{"compound": "yttrium disulfide (YS2)", "space_group": "C2/m", "method": "HSE06", "calculated Eg (direct) [eV]": 3.150}
{"compound": "Al2AsInP2(100) surface", "space_group": "I-4m2", "system": "4.0 Å thin film", "method": "PBEsol", "calculated Eg (direct) [eV]": 2.008}
{"compound": "HN2P", "space_group": "P2_12_12_1", "method": "PBEsol", "calculated Eg (direct) [eV]": 4.774}
{"compound": "AgScTe2(11-20) surface", "space_group": "R3m", "system": "8.4 Å thin film", "method": "HSE06", "calculated Eg (direct) [eV]": 1.835}
{"compound": "BaCrO4", "space_group": "I41/amd", "method": "GW (G₀W₀@r2SCAN)", "calculated Eg (direct) [eV]": 5.298, "observed": "BaCrO4 (Pnma): band gap = 2.63 eV"}
{"compound": "Li4SrBi2", "space_group": "R-3m", "method": "PBEsol", "calculated Eg (direct) [eV]": 0.783}
{"compound": "CdCl2-type CdBr2", "space_group": "R-3m", "system": "sheet, 2 layers", "method": "HSE06@PBE", "calculated Eg (direct) [eV]": 4.175, "observed": "bulk CdBr2 (R-3m): band gap = 4.47 eV"}
{"compound": "Ga2OY4(100) surface", "space_group": "I4/mmm", "system": "4.5 Å thin film", "method": "HISS+SOC", "calculated Eg (direct) [eV]": 0.232}
{"compound": "zirconium dioxide (ZrO2)", "system": "film, in (001) orientation,, thickness t ≈ 8 Å", "method": "PBEsol", "calculated Eg (direct) [eV]": 3.850}
{"compound": "ordered In0.8Ga0.2N", "space_group": "Imm2", "method": "HSEsol", "calculated Eg (direct) [eV]": 0.754, "direction-averaged hole mass mh (harmonic mean) [mₑ]": 0.199, "observed": "In0.8Ga0.2N (alloy, P63mc): band gap = 0.98 eV (film, 10 K, photoluminescence)"}
{"compound": "NaCN4H3O", "space_group": "Pmma", "method": "LDA", "calculated Eg (direct) [eV]": 4.854}
{"compound": "lanthanum orthoantimonate (LaSbO4)", "space_group": "C2/c", "system": "(001) face, 6.1 Å thin film", "method": "HISS", "calculated Eg (direct) [eV]": 4.640}
{"compound": "CuRb2Se4Ta(010) surface", "space_group": "Fddd", "system": "17.3 Å thin film", "method": "HISS", "calculated Eg (direct) [eV]": 2.762}
{"compound": "Cd3Se4Sn(100) surface", "space_group": "I-42m", "system": "9.4 Å thin film", "method": "HISS", "calculated Eg (direct) [eV]": 0.669}
{"compound": "LiCdBO3", "space_group": "P-1", "system": "(110) surface, 4.4 Å film", "method": "PBEsol", "calculated Eg (direct) [eV]": 2.446}
{"compound": "GaInSeTe", "space_group": "P6_3mc", "method": "HISS+SOC", "calculated Eg (direct) [eV]": 1.562, "direction-averaged hole mass mh (harmonic mean) [mₑ]": 0.270}